We ran optB88-vdW on PdPtNiSi3 [No. 25] and found that its D(E) averaged from about 0.2 eV below to about 0.2 eV above EF is 0.337 states/eV per atom.

When RhNi2Cu2Al5 [No. 99] (+1% biaxial strain parallel to (001), zero out-of-plane strain) is calculated with OFR2, the D(E) averaged from about 0.2 eV below to about 0.2 eV above EF is 0.364 states/eV per atom.

When RuNi3Cu4 [Cmm2] (+1.12% shear strain between [010] and [100]) is calculated with DFT-HSE06, the D(E) averaged from about 0.2 eV below to about 0.2 eV above EF is 0.295 states/eV per atom, the spin polarization near EF is -19.83 % and the largest atomic spin magnetic moment is 1.470 μ_B.

We ran DFT-HSE06 on HfMo3C2N2 [No. 12] and found that its D(E) averaged from about 0.2 eV below to about 0.2 eV above EF is 0.116 states/eV per atom.

We ran DFT-r2SCAN on In5N2Sb3 [No. 44] (uniaxial [010] strain of -0.8%) and found that its D(E) averaged from about 0.2 eV below to about 0.2 eV above EF is 0.223 states/eV per atom, its strain-induced change in total energy is 0.479 meV per atom and its σ_uniaxial (tensile > 0) is -0.591 GPa.

When AuAgCo2In2 [No. 156] is calculated with DFT-PBEsol, the D(E) averaged from about 0.2 eV below to about 0.2 eV above EF is 0.802 states/eV per atom, the spin polarization near EF is -40.37 % and the largest atomic spin magnetic moment is 0.977 μ_B.

When IrPtPdSi3 [P4mm] is calculated with DFT (LDA), the D(E) averaged from about 0.2 eV below to about 0.2 eV above EF is 0.576 states/eV per atom.

When WAlGe [No. 107] is calculated with SCAN, the D(E) averaged from about 0.2 eV below to about 0.2 eV above EF is 0.474 states/eV per atom and the mean Fermi velocity ⟨vF⟩ is 3.859 10⁵ m/s.

We ran TM on RuIr2Ge [No. 225] and found that its D(E) averaged from about 0.2 eV below to about 0.2 eV above EF is 1.484 states/eV per atom, its mean Fermi velocity ⟨vF⟩ is 2.380 10⁵ m/s, its spin polarization near EF is -36.69 % and its largest atomic spin magnetic moment is 0.914 μ_B.

We ran SG4 on Ba4AgP [No. 10] and found that its D(E) averaged from about 0.2 eV below to about 0.2 eV above EF is 0.996 states/eV per atom.

When rock-salt TiC [Fm-3m] (+1% uniaxial strain along [110], other dimensions held) is calculated with optB88-vdW, the D(E) averaged from about 0.2 eV below to about 0.2 eV above EF is 0.149 states/eV per atom.

We ran PBEsol+SOC on NiPt [No. 38] (uniaxial [001] strain of +1%) and found that its D(E) averaged from about 0.2 eV below to about 0.2 eV above EF is 1.728 states/eV per atom, its largest atomic spin magnetic moment is 0.753 μ_B and its largest orbital moment magnitude on any atom is 0.105 μ_B. Experimentally, unstrained Ni0.5Pt0.5 (alloy, Fm-3m) has an ordered moment of 0.28 μB (for Ni, magnetic diffuse neutron scattering).